Computed values

r²SCAN gives P on the O site (site 8 of 8) in triclinic ordered Hf<sub>0.75</sub>Zr<sub>0.25</sub>O<sub>2</sub> [P1, triclinic] (1 out of 16) a net spin moment of the cell of 1 μB and a largest spin moment on one atom of 0.386 μB. PBE+D3(BJ) gives a 2D slab of tetragonal BaSnF4 (2L) (remark: doubtful) a mean spacing of the layers of 10.81 Å. HSE gives the (11-20) facet of wurtzite MgTe (d<sub>slab</sub> = 16.0 Å) a theoretical band gap of 3.41 eV. In the lab, bulk MgTe (β, wurtzite, P63mc) shows a band gap of 3.49 eV (direct). GGA-PBEsol predicts that L12 LaTl<sub>3</sub> [Pm-3m, cubic] has a density of states within about 0.4 eV of the Fermi level of 0.414 states/eV per atom. r²SCAN+D3(BJ) gives monoclinic ordered Cd<sub>0.25</sub>Mg<sub>0.75</sub>Te [Pm, monoclinic] a theoretical band gap of 2.45 eV. Experimentally, Cd0.25Mg0.75Te (alloy, F-43m) has a band gap of 2.8 eV (film). GGA-PBEsol predicts that the (110) facet of B2 RbCl (d<sub>slab</sub> = 16.5 Å) has a theoretical smallest direct gap of 4.355 eV. Experimentally, bulk RbCl (Fm-3m) has a band gap of 8.3 eV. r²SCAN+rVV10 predicts that a 2D slab of monoclinic ordered Sn<sub>0.5</sub>Ge<sub>0.5</sub>Bi<sub>2</sub>Te<sub>4</sub> [C2/m, monoclinic] (1L) has an electron affinity of 4.32 eV. AM05 predicts that a neutral Al vacancy defect (4-fold site) in cubic Al<sub>3</sub>S<sub>4</sub> [Fd-3m, cubic] (supercell size: 56 atoms, chemical potential limit: Al-rich) (remark: doubtful) has a formation energy of -2.43 eV. DFT-LDA predicts that triclinic ordered K<sub>0.5</sub>Na<sub>0.5</sub>Li<sub>3</sub>PbO<sub>4</sub> [P1, triclinic] has a mean electron effective mass of 0.42 m_e. DFT-LDA gives a thin film exposing the (001) face of Ag (approximately 10 Å thick) a density of states within about 0.2 eV of the Fermi level of 0.265 states/eV per atom. GGA-PBE gives the (11-20) facet of rhombohedral ordered GaP<sub>0.4</sub>As<sub>0.4</sub>Sb<sub>0.2</sub> [R3m, rhombohedral] (d<sub>slab</sub> = 8.1 Å) a theoretical band gap of 1.00 eV. SevenNet-l3i5 (machine-learned potential) predicts that a neutral Nb vacancy defect (next to 2 C and 4 N) in orthorhombic Ti<sub>2</sub>NbCN<sub>2</sub> [Amm2, orthorhombic] (24-atom cell, chemical potentials of the pure elements) has a formation energy of 3.46 eV. PBE+D3(BJ) gives hexagonal YNbSe<sub>4</sub> [P-6m2, hexagonal] a lattice constant a of 3.563 Å and a lattice constant c of 13.01 Å. GGA-PBEsol gives HfO2 [P42/nmc] a static dielectric constant of 61.7. Measurements on HfO2 (phase not stated) find a static permittivity of 25 (bulk value). GGA-PBE gives Zn on the Cd site in rhombohedral Li<sub>4</sub>PdCdIn<sub>2</sub> [R3m, rhombohedral] (1 out of 4) a density of states within about 0.4 eV of the Fermi level of 0.338 states/eV per atom. GGA-PBE predicts that the (10-10) facet of 6H-ZnS (d<sub>slab</sub> = 11.1 Å) has an ionization energy of 5.15 eV. Experimentally, ZnS (phase not stated) has an ionisation energy of 7.5 eV (photothreshold). HSE06@PBE gives the (0001) surface of alpha-Al2O3 [R-3c] (6.6 Å film) a theoretical band gap of 6.59 eV. Measurements on bulk Al2O3 (α (sapphire), R-3c) find a band gap of 8.8 eV. PET-OMAD-S (machine-learned potential) predicts that hexagonal TiMoN<sub>2</sub> [P-6m2, hexagonal] has an elastic constant C44 of 158.3 GPa. GGA-PBE gives the (11-20) facet of rhombohedral InPbTe<sub>2</sub> [R-3m, rhombohedral] (d<sub>slab</sub> = 4.5 Å) a work function of 4.26 eV. HSE06@PBE gives the (11-20) facet of trigonal ordered In<sub>0.5</sub>Ga<sub>0.5</sub>P [P3m1, trigonal] (d<sub>slab</sub> = 4.0 Å) an electron affinity of 3.51 eV. PET-OMat-S+D3(BJ) (machine-learned potential) predicts that rhombohedral Hf<sub>3</sub>S<sub>5</sub>Se [R3, rhombohedral] has a lowest optical phonon at the zone centre (negative if imaginary) of 53.05 cm⁻¹. LAK predicts that a neutral Te vacancy defect (next to 3 Cd and 1 Mg) in trigonal ordered Mg<sub>0.5</sub>Cd<sub>0.5</sub>Te [P3m1, trigonal] (36-atom host supercell) has a theoretical widest gap near the Fermi level of 1.682 eV and a theoretical gap between filled and empty levels of 1.682 eV. WC predicts that the (010) facet of orthorhombic WIrO<sub>4</sub> [Cmmm, orthorhombic] (d<sub>slab</sub> = 6.8 Å) has a work function of 5.74 eV. GGA-PBEsol gives orthorhombic Bi<sub>2</sub>Se<sub>2</sub>S [Pnma, orthorhombic] a formation energy of -0.37 eV/atom.